Calculated properties

According to HSE06+D3, a two-dimensional crystal of ZrPtSSe3 (Pm) (1L) has an average nearest-neighbor distance of 2.488 Å, a vertical distance between the top and bottom atoms of 3.236 Å, an a-axis lattice constant of 3.679 Å and a b-axis lattice constant of 6.098 Å.
According to GAM, a neutral palladium-on-tin antisite defect (5-fold site) in Ba2ScPd4Sn3 (P-4m2) (30-atom cell, chemical potentials of the pure elements) (remark: doubtful: it includes the strain energy of another functional's geometry) has an E_f of 0.6 eV.
According to OFR2, the (0001) Pd3NiSb8 surface (R-3) (7.4 Å thick film) has an electronic DOS in a window of about ±0.2 eV centered on the Fermi energy of 0.708 states/eV per atom.
At the PBEsol level, the (110) Co4Ni surface (I4/m) (7.7 Å thick film) shows a calculated band gap of 0.0 eV.
At the HSE12 level, the (11-20) surface of La2FeCoO6 (R-3) (5.4 Å film) shows a calculated band gap of 3.0 eV.
At the PBEsol level, a substitutional indium impurity at the zinc site in LiNbO3-type zinc metagermanate (1/8 substitution) (remark: doubtful) shows an energy of substitution of 1.1 eV.
When Mo2Se3Te (alloy, P63/mmc) is measured, the optical gap is 1.42 eV (1 layer, photoluminescence peak). According to LDA, a sheet of Mo2Se3Te (Pm) (1 layer) has a calculated band gap of 0.0 eV.
According to rVV10, a two-dimensional crystal of copper aluminium ditelluride (Pm) (2-layer) has a conduction band minimum below the vacuum level of 3.7 eV.
According to PBEsol, the (001) PbSnSe2 surface (P4/nmm) (12.1 Å thick film) has an IP of 3.9 eV.
According to r²SCAN, the (100) K2CuVSe4 surface (Fddd) (5.5 Å thick film) has an average nearest-neighbor distance of 2.547 Å, a slab thickness between the outermost nuclei of 7.181 Å and a shortest interatomic distance d_min of 2.237 Å.
At the HSE06 level, Ba4Au3 (C2/m) shows a bulk modulus of 19 GPa.
According to r²SCAN, hcp In (P63/mmc) has an electronic DOS in a window of about ±0.4 eV centered on the Fermi energy of 0.443 states/eV per atom.
Measurements on Hf (P63/mmc) find a work function of 3.9 eV (commercially pure, 0.2-3% Zr). According to rSCAN, the (0001) alpha-hafnium metal surface (10.0 Å thick film) has a workfunction of 4.6 eV.
At the r²SCAN level, Ni2Cu7 (P-31m) shows an electronic DOS in a window of about ±0.4 eV centered on the Fermi energy of 0.543 states/eV per atom.
According to rVV10, a substitutional magnesium impurity at the tungsten site in 2H-tungsten(IV) sulfide (1/8 substitution) has an energy of substitution of 2.8 eV.
At the r²SCAN+D3(BJ) level, a two-dimensional crystal of InRhBr6 (C2) (1L) (remark: doubtful) shows a hole effective mass mh* harmonically averaged over directions of 5.488 mₑ.
At the r²SCAN+D3(BJ)-ATM level, the (100) ordered In0.6Ga0.4P surface (Imm2) (8.0 Å thick film) shows a conduction band minimum below the vacuum level of 4.0 eV.
At the HSE06 level, a neutral Ca vacancy in CaHfO3 (Imma) (30-atom cell, from the pure elements) (remark: doubtful: it includes the strain energy of another functional's geometry) shows an E_f of 10.0 eV.
According to LDA, the (100) La3Ni2Ge2 surface (Immm) (8.5 Å thick film) (remark: doubtful: it includes the strain energy of another functional's geometry) has a γ_surf of 1.3 J m-2.
As measured, InSb (F-43m) has a band gap of 0.16 eV. According to HSE06, zinc-blende indium monoantimonide has a calculated largest gap near EF of 0.398 eV and a calculated ε(lowest unoccupied) − ε(highest occupied) of 0.398 eV.
According to AM05, RbNaLiAsCl6 (R3) (remark: doubtful: it includes the strain energy of another functional's geometry) has a formation energy referenced to the R-3 phases of RbLi2AsCl6 and RbNa2AsCl6 of 4.906 meV atom⁻¹.
At the r²SCAN level, S substituting for N (next to 3 V and 3 W) in CrV2WN4 (P-6m2) (1 in 16) shows an a-axis lattice constant of 2.797 Å, a c-axis lattice parameter of 10.77 Å, an average distance from the dopant site to its 6 nearest neighbors of 2.236 Å and a relative variation of the volume per atom of 3.160 %.
At the HSE06 level, a neutral N interstitial in Sr3PtSn3 (P-1) (28-atom cell) shows an electronic DOS in a window of about ±0.4 eV centered on the Fermi energy of 0.342 states/eV per atom.
According to optB88-vdW, AlB2N2P (I-4m2) has an isotropic shear modulus μ (Hill approximation) of 164.3 GPa, an isotropic Young's modulus in the Voigt–Reuss–Hill (VRH) scheme of 390.1 GPa, an elastic constant C11 of 460.5 GPa and an elastic constant C12 of 27.23 GPa.